FeCo2NiB4 in Pm, under an applied pressure of 8 GPa by DFT (PBE) → maximum local spin moment 0.000 Bohr magnetons
GdInPb in P6_3/mmc by DFT (PBE) → maximum local spin moment 6.775 Bohr magnetons
MnO2 in Fd-3m, spins ferromagnetic by DFT (PBEsol) → maximum local spin moment 2.812 Bohr magnetons [measured: MnO2 (P42/mnm): ordered moment = 2.34 μB (for Mn)]
Li3Ni3OF7 in R3m by DFT (r2SCAN) → maximum local spin moment 1.710 Bohr magnetons